NaPF6 (Fm-3m): calculated and measured properties

### Lattice constant a
| source | value | notes |
|---|---|---|
| DFT (PBEsol) | 7.819 Å | calculated |
| expt. | 7.614 Å | single crystal, single-crystal X-ray diffraction |
| expt. | 7.61 Å | cubic |

### Density
| source | value | notes |
|---|---|---|
| r2SCAN+rVV10 | 2.44 g/cm³ | calculated |
| DFT (PBE) | 2.23 g/cm³ | calculated |
| r2SCAN0 | 2.43 g/cm³ | calculated |
| DFT (r2SCAN) | 2.39 g/cm³ | calculated |
| DFT (PBEsol) | 2.313 g/cm³ | calculated |
| PBE0 | 2.31 g/cm³ | calculated |
| expt. | 2.505 g/cm³ | cubic |
| expt. | 2.369 g/cm³ | 298 K |

### Volume
| source | value | notes |
|---|---|---|
| PBE0 | 15.07 Å³/atom | calculated |
| CHGNet 0.3.0 (machine-learned potential) | 15.33 Å³/atom | calculated |
| vdW-DF-C09 | 14.29 Å³/atom | calculated |
| MACE-MPA-0 (machine-learned potential) | 15.45 Å³/atom | calculated |
| r2SCAN0 | 14.37 Å³/atom | calculated |
| DFT-LDA | 13.88 Å³/atom | calculated |
| AFQMC on the volume (with the RPA's size correction) | 14.76 Å³/atom | calculated |
| DFT (PBEsol) | 15.07 Å³/atom | calculated |
| PET-MAD-S 1.6 (machine-learned potential) | 14.5 Å³/atom | calculated |
| DFT (r2SCAN) | 14.6 Å³/atom | calculated |
| rev-vdW-DF2 | 15.11 Å³/atom | calculated |
| PET-OMAD-S (machine-learned potential) | 15.22 Å³/atom | calculated |
| DFT (PBE) | 15.66 Å³/atom | calculated |
| r2SCAN+rVV10 | 14.27 Å³/atom | calculated |
| expt. | 13.79 Å³/atom | diffraction |